Calculated properties

crystal	space group	system	method	result	measured
GaAlN2	P3m1	+3% biaxial strain in the (0001) plane	PBEsol	lowest Γ-point phonon frequency excluding acoustic modes (imaginary reported as negative) 188.0 cm-1	-
Cd5Hg3S7Se	R3m	+4.5% uniaxial strain along [0001]	PBE	a-axis lattice constant 4.183 Å; c 86.79 Å; ρ_calc 5.558 g/cm^3; mean NN distance 2.603 Å; minimum distance from S to its nearest neighbors 2.589 Å; maximum first-shell S–neighbour separation r_max 2.633 Å	-
Na2AsF	P-6m2	at 5 GPa	PET-OMat-S (machine-learned potential)	volume per atom 18.3 Å^3/atom	-
GeC	P63/mmc	-	PBE+D3(BJ)	volume per atom 15.8 Å^3/atom	-
Al2SiO5	C2/c	-	HSE06+D4	theoretical band-gap energy 7.80 eV	Al2SiO5 (Pnma): band gap = 9.1 eV (single crystal, XPS valence edge plus core-level electron energy loss onset)
Ag2CuClBr2	P3m1	-	RPBE+D3	volume per atom 21.9 Å^3/atom	-
monoclinic ordered Sn₂.₅Ge₁.₅C	Cm, #8	-	PBE	ρ_calc 5.863 g/cm^3; mean NN distance 2.345 Å; a-axis lattice constant 13.34 Å; cell length b 3.991 Å; c 10.12 Å; interaxial angle β in the conventional cell 118.6 degrees	-
tetragonal GdFe₂Si₂	I4/mmm, #139	-	PET-OMat-S (machine-learned potential)	volume per atom 15.2 Å^3/atom	-
beta-HgS	F4̄3m, #216	-	LAK	volume per atom 27.6 Å^3/atom	volume = 25.05 Å³/atom (diffraction)
Suzuki-type Na₆MnCl₈	-	-	r2SCAN	theoretical band-gap energy 3.75 eV	-
orthorhombic TiIrCoAl	Pmmm, #47	-	PET-OMat-S (machine-learned potential)	bulk modulus B_0 188 GPa	-
rhombohedral NaNbS₃	R3c, #161	-	MACE-MPA-0+D3(BJ) (machine-learned potential)	heat of formation -0.95 eV/atom	-
Hf2SiC	P4/mmm	-	PBEsol	volume per atom 15.4 Å^3/atom	-
trigonal TaSiC₂	P3m1, #156	-	PET-OMat-S (machine-learned potential)	heat of formation 0.08 eV/atom	-
trigonal ordered In₀.₂₅Al₀.₇₅N	P3m1, #156	-	PET-MAD-S 1.6 (machine-learned potential)	lowest Γ-point phonon frequency excluding acoustic modes (imaginary reported as negative) 99.23 cm-1	-
hexagonal GaYN₂	P6̄m2, #187	-	PBE	VRH shear modulus G 48.37 GPa; Young's modulus E in the Hill approximation 128.2 GPa; single-crystal elastic constant C11 172.6 GPa; single-crystal elastic constant C12 126.9 GPa; single-crystal elastic constant C13 72.52 GPa; single-crystal elastic constant C33 211.2 GPa	-